Crystal; Space group; Functional; Remark; Result; lab value
Tl2Hg3Se4; #15; r2SCAN-L; -; "lattice constant a 12.337 Å; lattice constant b 7.014 Å; lattice constant c 13.729 Å; cell angle β 115.39 degrees"; -
VCo3; #194; LAK; -; "spin moment of V 1.73 μB; spin moment of Co 1.88 μB"; -
NiPS3; #12; revPBE+D3; D3 may have made this false; "lattice constant a 5.722 Å; lattice constant b 9.920 Å; lattice constant c 6.249 Å; cell angle β 107.20 degrees"; a = 5.81 Å (on the paper's own axes)
B2 RuAl; #221; rev-vdW-DF2; -; "isotropic shear modulus 108 GPa; isotropic Young's modulus 277 GPa; isotropic Poisson's ratio 0.281; elastic constant C11 327 GPa; elastic constant C12 154 GPa; elastic constant C13 154 GPa"; shear modulus = 106 GPa (polycrystal, experimental column of Table 8), Young's modulus = 267 GPa, Poisson's ratio = 0.28 (polycrystal, experimental column of Table 8)